Calculated properties

AgScSO5 [C2/c]
functional: r²SCAN
calculated smallest direct gap: 3.158 eV

trihafnium tetranitride (Hf$_3$N$_4$) [C2/m], under biaxial strain of -2.25% in the (001) plane, other dimensions fixed
functional: HSE12s
calculated smallest direct gap: 1.832 eV
observed: unstrained Hf3N4 (I-43d): band gap 1.8 eV (at an unstated temperature, by x-ray absorption and emission)

lanthanum yttrium oxide La$_5$YO$_9$ [P31m]
functional: HSE
calculated smallest direct gap: 5.418 eV

CsRbSe [F-43m], on the lattice of CsRbTe
functional: RS-DDH
calculated smallest direct gap: 3.400 eV

CsKRb2Mg4P4 [I4mm]
functional: r2SCAN+D3(BJ)-ATM
calculated smallest direct gap: 2.213 eV

gallium(III) antimonide (GaSb) [R$\bar{3}$m], uniaxial [0001] strain of +2%, laterally clamped
functional: HSE
calculated smallest direct gap: 0.441 eV
observed: unstrained GaSb (sphalerite, F-43m): band gap 0.72 eV

wurtzite-derived MoZn$_3$N$_4$, under biaxial strain of -3% in the (001) plane, other dimensions fixed
functional: HSE
calculated smallest direct gap: 3.587 eV

LuSi2TaO8 [I-4m2]
functional: B1WC
calculated smallest direct gap: 5.130 eV

scheelite calcium wolframate
functional: M06-SX
calculated smallest direct gap: 6.311 eV

Ga$_2$ZnSiAs$_4$ [I$\bar{4}$2m], -1% biaxial strain parallel to (100)
functional: r²SCAN
calculated smallest direct gap: 1.334 eV

ScInS3 [R3c]
functional: revPBE0
calculated smallest direct gap: 3.432 eV

Heusler VGaFe$_2$, -2.25% biaxial strain parallel to (001)
functional: HSE
calculated smallest direct gap: 1.571 eV
energy relative to the unstrained cell: 18.57 meV/atom
mean in-plane stress, positive in tension: -12.06 GPa

BaCaAg2As2 [P-3m1]
functional: revPBE0+SOC
calculated smallest direct gap: 1.038 eV

BiSbSe$_2$Te [P2$_1$/m], P = 3 GPa
functional: HSE12s
calculated smallest direct gap: 0.683 eV
observed: BiSbSe2Te (alloy, R-3m) at ambient pressure: band gap 0.16 eV (300 K, onset of infrared transmittance)

potassium orthotungstate (K$_2$WO$_4$) [Fd$\bar{3}$m]
functional: SCAN
calculated smallest direct gap: 5.554 eV

strontium aluminum niobate (Sr$_2$AlNbO$_6$) [Fm$\bar{3}$m], -0.8% [110] uniaxial strain
functional: HSE
calculated smallest direct gap: 4.478 eV

lithium thallium chloride LiTlCl$_2$ [Cmcm], -1.5% biaxial strain parallel to (010)
functional: mBJ
calculated smallest direct gap: 4.603 eV

lithium bismuth hydride LiBiH$_6$ [P312]
functional: HSE
remark: doubtful
calculated smallest direct gap: 0.532 eV

silver zinc lead sulfide Ag$_2$ZnPbS$_4$ [I$\bar{4}$], -1% biaxial strain parallel to (001)
functional: HSE
calculated smallest direct gap: 0.810 eV
energy relative to the unstrained cell: 0.770 meV/atom
mean in-plane stress, positive in tension: -0.516 GPa

ordered Sn$_{0.25}$Si$_{0.75}$ [P$\bar{4}$m2], +1.5% [100] uniaxial strain
functional: LMBJ
calculated smallest direct gap: 0.858 eV

FrYSe2 [R-3m]
functional: GGA-PBEsol
calculated smallest direct gap: 2.071 eV

Al4Se3S [Cm]
functional: DD-r2SCANH
calculated smallest direct gap: 2.710 eV

rhombohedral alite (C3S), +1% [0001] uniaxial strain
functional: HSE
calculated smallest direct gap: 4.852 eV

AgCuHgSiTe4 [I-4]
functional: HSEsol
calculated smallest direct gap: 0.732 eV
hole mass (harmonic mean over directions): 0.178 m_e

PNO2F6 [Cmmm], at 2 GPa
functional: HSE06+D3
calculated smallest direct gap: 5.558 eV

Zn$_3$Cd$_3$S$_2$Te$_4$ [Cm], under biaxial strain of +1.5% in the (001) plane, other dimensions fixed
functional: GGA-PBEsol
remark: doubtful: the gap is so narrow that the bands may be crossed or inverted
calculated smallest direct gap: 0.121 eV

Ba2AsPS6 [R3], on the lattice of Ca2AsPS6
functional: DD-PBE0
calculated smallest direct gap: 2.530 eV

Cu2ZnSiO4 [C2/m]
functional: GGA-PBEsol
calculated smallest direct gap: 1.590 eV

francium lanthanum oxide FrLaO$_2$ [P6$_3$/mmc], lattice fixed to that of FrYO$_2$
functional: GGA-PBEsol
calculated smallest direct gap: 2.633 eV

AlB$_3$N$_4$ [P$\bar{4}$m2]
functional: GLLB-SC
calculated smallest direct gap: 5.696 eV

Mg3BeN2O [P4/mmm]
functional: DD-r2SCANH
calculated smallest direct gap: 3.376 eV

CdSiF$_6$ [R$\bar{3}$]
functional: HSE
calculated smallest direct gap: 7.587 eV
hole mass (harmonic mean over directions): 3.102 m_e